First-principles data

With AM05, we obtain for Ti4Si3Ge [P2/m] (at 15 GPa) a D(E) averaged from about 0.2 eV below to about 0.2 eV above EF of 0.524 states/eV per atom.
With PET-OMat-S (machine-learned potential), we obtain for fluorite PrO2 [Fm-3m] (at 8 GPa) a lowest Γ-point phonon frequency excluding acoustic modes (imaginary reported as negative) of 262.6 1/cm.
Calculations on PdMoS₄ [No. 74] with PBE yield a calculated bandgap energy of 0.00 eV.
With PBEsol, we obtain for a 2D slab of PdTaNbS₆ (+3% biaxial strain in its plane) a D(E) averaged from about 0.2 eV below to about 0.2 eV above EF of 0.140 states/eV per atom, an E(ε) − E(0) of 18.44 meV per atom and an average in-plane stress σ2D (+ tensile, − compressive) of 3.062 N/m.
With PBE0, we obtain for Ga₄N₃P [No. 215] (on the lattice of Al4N3P) a calculated bandgap energy of 1.49 eV.
With SevenNet-l3i5 (machine-learned potential), we obtain for Pb₂SnTiO₆ [No. 25] a lowest Γ-point phonon frequency excluding acoustic modes (imaginary reported as negative) of -65.28 1/cm.
With PBEsol, we obtain for Co₂Ni₂GeSi₃ [No. 6] a density of 6.817 g cm⁻³, a ⟨dNN⟩ of 2.270 Å, a unit-cell edge length a of 5.228 Å, a unit-cell parameter b of 3.140 Å, a cell parameter along the c axis of 5.818 Å and an angle between the a and c axes of the conventional cell of 90.31 degrees.
With PBEsol, we obtain for a sheet of GeSe2 (on the lattice of HfSe2) an ionization potential (IP) of 5.98 eV.
Calculations on Mg2Cd3Co3O8 [Pm] with SevenNet-l3i5 (machine-learned potential) (remark: not the ground state; without LO-TO splitting) yield an ω_max(Γ) of 500 1/cm.
Calculations on PbMg3S4 [R3m] (at 2 GPa) with r2SCAN yield a conduction-band effective mass of 0.80 mₑ.
Calculations on ordered Si₂.₅Ge₀.₅N₄ [No. 9] with HSE06@PBE yield a calculated minimum vertical band gap of 5.880 eV.
Calculations on CaSnZr₂O₆ [No. 25] with PBE yield a calculated bandgap energy of 2.95 eV.
Calculations on ordered Sn₀.₂₅Si₀.₇₅O₂ [No. 5] (on the lattice of GeSi3O8) with HSE06 yield a calculated bandgap energy of 5.39 eV.
With PBE+U, we obtain for CaFeV3O8 [Cmc21] a ΔHf of -2.44 eV/atom.
With r2SCAN, we obtain for Fe₂CoPd [No. 123] a total magnetic moment per atom of 2.03 Bohr magnetons per atom.
With PBE, we obtain for GaAl₄BN₆ [No. 8] (at 3 GPa) a cell volume per atom of 9.9 A^3/atom.
Calculations on In₃PAs₂ [No. 156] (on the lattice of In3PSb2) with r2SCAN yield a ⟨dNN⟩ of 2.728 Å and a ⟨dNN⟩ (As site, 4-fold coordination) of 2.764 Å.
Calculations on hexagonal FeGe [No. 191] (spins ferromagnetic) with LDA yield a D(E) averaged from about 0.4 eV below to about 0.4 eV above EF of 0.795 states/eV per atom, an electron spin polarization in an energy window around EF of -51.26 % and a highest spin moment of any atom of 1.433 Bohr magnetons. When FeGe (B35-type hexagonal kagome (CoSn type), P6/mmm) is measured, the ordered moment is 1.5 μB (single crystal, for Fe, neutron scattering).
With PBEsol, we obtain for PtMg2 [Fm-3m] a D(E) averaged from about 0.2 eV below to about 0.2 eV above EF of 0.288 states/eV per atom, a Fermi velocity averaged over the Fermi surface of 9.793 10⁵ m/s, a G_VRH of 26.59 GPa, a Hill-averaged Young's modulus of 71.25 GPa, a C11 of 117.1 GPa and a C12 of 52.63 GPa.
With PBE, we obtain for ordered Sn₀.₂₅Si₀.₂₅Ge₀.₅ [No. 156] (at 1.5 GPa) a D(E) averaged from about 0.2 eV below to about 0.2 eV above EF of 0.085 states/eV per atom.
With PBE, we obtain for MgCu₃O₄ [No. 8] a calculated bandgap energy of 0.00 eV.
Calculations on Mg2ZnO3 [P-3m1] (-3.6% uniaxial strain along [0001], other dimensions held) with PBE yield a calculated bandgap energy of 3.20 eV.
Calculations on MgInAlO₄ [No. 160] (at 4 GPa) with PBE yield a calculated minimum vertical band gap of 3.071 eV.
Calculations on ordered KCl₀.₅Br₀.₅ [No. 123] (at 4.5 GPa) with PBE yield a unit-cell edge length a of 4.345 Å, a cell parameter along the c axis of 6.144 Å, a density of 2.771 g cm⁻³, a ⟨dNN⟩ of 3.072 Å, a minimum distance from Br to its nearest neighbors of 3.072 Å and a maximum distance from Br to its first-shell neighbors of 3.072 Å.